[HSE06 hybrid DFT] RuAl3 in P42/mnm: calculated band gap E_g = 0.48 eV
[r2SCAN meta-GGA] Ga9Ru5Y2 in I4/mmm, #139: E_form = -0.57 eV atom⁻¹
[HSE06 hybrid DFT] BaGe3O4 in P-62c, #190: E_form = -1.68 eV atom⁻¹
[r2SCAN+rVV10] enargite-type copper selenophosphate: average volume per atom = 20.1 Å3/atom [expt.: volume 20.39 Å³/atom (diffraction)]
[r2SCAN+U] AgCr2O8Y in I-4m2, #119: compression modulus = 98 GPa
[AMSET without the carriers' screening of phonons (r2SCAN's bands fitted to HSE06's, with spin-orbit coupling)] Cu2O16Sb4Zn3 in P1, #1: μ_e (AMSET, 900 K) = 0.0 cm²/(V s), maximum n-type power factor at 900 K (AMSET) = 0.2 μW/(cm K²), thermoelectric power from AMSET for 10¹⁹ electrons/cm³ at 900 K = -508 μV K⁻¹, ZT at optimal n-type doping (T = 900 K, assumed κ_L) = 0.02, electron mobility μ_e at 900 K along the second-highest-mobility axis (AMSET) = 0.0 cm²/(V s), polar optical phonon scattering rate of electrons in the pure crystal at 900 K = 1239.1 per ps
[a device simulation on DFT inputs] NaLiTe in Pnma, wavelength: 315, thickness: 2000, diameter: 80, bias: 5, gap: HSE06, bands: semilocal, hole mobility: 1 (remark: with an input set by hand): hole drift mobility in the photodiode = 1.0 cm²/(V s)
[HSE06 hybrid DFT] F6K3Tb in P21/c, #14 (remark: 4f levels left out): calculated minimum direct energy gap = 8.77 eV
[HSE06 hybrid DFT] Ba2ZnWO6 (barium zinc tungstate) in Fm-3m, #225: average volume per atom = 13.4 Å3/atom [expt.: volume 13.37 Å³/atom (diffraction)]
[r2SCANh] BaSrTi2O6 in P4/mmm: average volume per atom = 12.2 Å3/atom
[r2SCAN meta-GGA] Zr2Ir in I4/mcm: E_form = -0.73 eV atom⁻¹
[phonons at Γ and the response to a field (r2SCAN)] stannite BeCu2S4Sn: static dielectric constant ε_s (AMSET input) = 11.4, effective polar-mode energy E_po = 40 meV